First-principles data

HSE03 predicts that cubic LuPtSb (F-43m) (constrained to the LuNiSb lattice) has a calculated band gap of 0.9 eV.

Experiment gives GeO2 (P42/mnm) an optical gap of 5.35 eV (rutile, direct-allowed transition). GW (G0W0 from PBE) predicts that rutile GeO2 (P42/mnm) (started as rutile) has a calculated band gap of 3.6 eV.

In the lab, unstrained KO3Cl (P21/m) shows a band gap of 8.0 eV (reflection and photoemission yield spectra). HSE06@PBE predicts that KO3Cl phase II (constrained to the KO3Br lattice) has a calculated band gap of 6.8 eV.

DFT (LDA) predicts that CaC2-I (I4/mmm) has a calculated band gap of 0.8 eV.